Computed values

rock-salt silver chloride (space group Fm-3m, No. 225), P = 2 GPa by LDA => m_e* 0.25 mₑ; vs observed: AgCl (Fm-3m) at ambient pressure: electron mass = 0.302 m_e
zinc-blende ZnSe (space group F-43m) by LDA => m_e* 0.08 mₑ; vs observed: electron mass = 0.13 m_e
scandium chloride (space group Pm-3m, No. 221) by PBEsol (remark: doubtful) => m_e* 0.75 mₑ
rock-salt magnesium selenide (space group Fm-3m, No. 225) by LDA => m_e* 0.28 mₑ
B3 zinc oxide, +2% biaxial strain parallel to (001), zero out-of-plane strain by WC => m_e* 0.11 mₑ; vs observed: unstrained ZnO (phase not stated): electron mass = 0.27 m_e (4 K)
GaHO2 (space group Pnnm, No. 58), constrained to the HAlO2 lattice by PBEsol => m_e* 0.34 mₑ
rock-salt strontium sulfide by r2SCAN => m_e* 0.42 mₑ
cubic cesium germanium tribromide (space group Pm-3m, No. 221) by PBE => m_e* 0.14 mₑ
beta-CdH2O2, -0.8% isotropic strain within the (0001) plane by PBE+D3(BJ) => m_e* 0.32 mₑ
tetragonal PbTiO3 (space group P4mm), at 5 GPa by GLLB-SC (remark: doubtful) => m_e* 0.91 mₑ
cubic boron nitride, +1% isotropic strain within the (001) plane by LDA => m_e* 0.39 mₑ
wurtzite zinc sulphide by r2SCAN => m_e* 0.20 mₑ; vs observed: electron mass = 0.28 m_e (experimental value quoted from Madelung's 1992 compilation)